DFT results

1. trigonal CdMg5S4Te2 (space group P3m1): SCAN CBM effective mass 0.26 m_e
2. Zn5S3Te2 (space group I-4m2): DFT-PBEsol CBM effective mass 0.12 m_e
3. triclinic Ag2In2SeSTe2 (space group P1): DFT-r2SCAN CBM effective mass 0.08 m_e
4. tetragonal KLi2SeCl (space group I4mm): LAK CBM effective mass 0.47 m_e
5. tetragonal cadmium thiogallate (space group P-42m): DFT (LDA) CBM effective mass 0.21 m_e; vs measured: CdGa2S4 (I-4): electron mass 0.19 m_e (single crystal, in the basal plane, 10 K, analysis of measured exciton spectra)
6. cubic BaCaAuBi (space group F-43m): DFT-r2SCAN CBM effective mass 0.15 m_e
7. tetragonal Rb2TiCl4Br2 (space group I4/mmm): TASK (remark: doubtful) CBM effective mass 3.32 m_e
8. trigonal MgHgS2 (space group P3m1): v2-sregTM CBM effective mass 0.14 m_e
9. B4PAsSb2 (space group Pmm2): rSCAN CBM effective mass 0.33 m_e
10. Ba4SbCl5 (space group Immm): DFT-r2SCAN CBM effective mass 0.48 m_e
11. orthorhombic Li2MgCl4 (space group Cmmm): DFT-r2SCAN CBM effective mass 0.41 m_e
12. Sc2TeSe3 (space group P1): DFT-HSE06 CBM effective mass 0.44 m_e